Calculated properties

Na2SrSbH [P4/mmm] was studied in PET-MAD-S 1.6 (machine-learned potential) (remark: without LO-TO splitting), where its ω_max(Γ) equals 815 cm-1.
Cd3Hg2Zn3S8 [P3m1] (under biaxial strain of -3% in the (0001) plane) was studied in DFT-r2SCAN (remark: without LO-TO splitting), where its ω_max(Γ) equals 351 cm-1.
Al2TaC3 [P-3m1] (under biaxial strain of -1% in the (10-10) plane) was studied in DFT-HSE06 (remark: without LO-TO splitting), where its ω_max(Γ) equals 715 cm-1.
Cd4HgS4Se [R3m] was studied in DFT-HSE06 (remark: without LO-TO splitting), where its ω_max(Γ) equals 293 cm-1.
Within DFT-PBEsol, Cd2Sn3O8 [C2/m] (at 1.5 GPa) (remark: without LO-TO splitting) is found to have an ω_max(Γ) of 641 cm-1.
Within DFT-HSE06, HfAl5 [Cmmm] (-1% uniaxial strain along [001]) (remark: without LO-TO splitting) is found to have an ω_max(Γ) of 330 cm-1.
Within DFT-HSE06, NbB4 [P63/mmc] (remark: without LO-TO splitting) is found to have an ω_max(Γ) of 950 cm-1.
Ta8CuRuRh2 [I4/mmm] was studied in DFT-r2SCAN (remark: without LO-TO splitting), where its ω_max(Γ) equals 197 cm-1.
Within HSE06+D3(BJ), Ga3Al3TeSe2S3 [P31m] (-1% biaxial strain in the (0001) plane) (remark: without LO-TO splitting) is found to have an ω_max(Γ) of 446 cm-1.
SrPtO3 [Imma] (under biaxial strain of +2% in the (100) plane) was studied in MACE-MPA-0 (machine-learned potential) (remark: without LO-TO splitting), where its ω_max(Γ) equals 502 cm-1.
Within DFT-HSE06, CdIn2O4 [P-42m] (remark: without LO-TO splitting) is found to have an ω_max(Γ) of 628 cm-1.
TiWCoCu [Pmmm] (uniaxial strain ε = +2% along [001]) was studied in DFT-PBEsol (remark: without LO-TO splitting), where its ω_max(Γ) equals 328 cm-1.
Cs2AsOF5 [I4mm] was studied in DFT-r2SCAN (remark: without LO-TO splitting), where its ω_max(Γ) equals 871 cm-1.
Within DFT-HSE06, Cu2ZnCl4 [P-42m] (cell parameters taken from Cu2ZnBr4) (remark: without LO-TO splitting) is found to have an ω_max(Γ) of 250 cm-1.
Mg2ScPd3 [P4/mmm] (uniaxial strain ε = -1.5% along [110]) was studied in DFT-PBEsol (remark: without LO-TO splitting), where its ω_max(Γ) equals 303 cm-1.
Al3BN2P2 [P-4m2] (under biaxial strain of +1.6% in the (001) plane) was studied in DFT (LDA) (remark: without LO-TO splitting), where its ω_max(Γ) equals 717 cm-1.
HfAs [P4/nmm] was studied in DFT-PBEsol (remark: without LO-TO splitting), where its ω_max(Γ) equals 218 cm-1.
Within DFT-PBEsol, RbMgBi [P4/nmm] (under biaxial strain of -2.25% in the (110) plane) (remark: without LO-TO splitting) is found to have an ω_max(Γ) of 247 cm-1.
When CuI (F-43m) is measured, the highest zone-centre phonon is 133 cm⁻¹ (single crystal, 80 K, Raman). Within rVV10, CuI [P-3m1] (remark: without LO-TO splitting) is found to have an ω_max(Γ) of 154 cm-1.
Within PET-MAD-S 1.6 (machine-learned potential), Ca2SrBr6 [P-62m] (remark: without LO-TO splitting) is found to have an ω_max(Γ) of 176 cm-1.
Within HISS, NiAs-type NbS [P63/mmc] (+2% axial strain along [1-100] at fixed cross-section) (remark: without LO-TO splitting) is found to have an ω_max(Γ) of 386 cm-1.
Within DFT-HSE06, Ba4PBiO [I4mm] (remark: without LO-TO splitting) is found to have an ω_max(Γ) of 285 cm-1.
Within DFT-r2SCAN, Mg2TiGeO6 [C2/m] (cell parameters taken from Mg2SiGeO6) (remark: without LO-TO splitting) is found to have an ω_max(Γ) of 833 cm-1.
WMoSn [I4/mmm] (+1% (001) biaxial strain, out-of-plane dimension fixed) was studied in DFT-r2SCAN (remark: without LO-TO splitting), where its ω_max(Γ) equals 246 cm-1.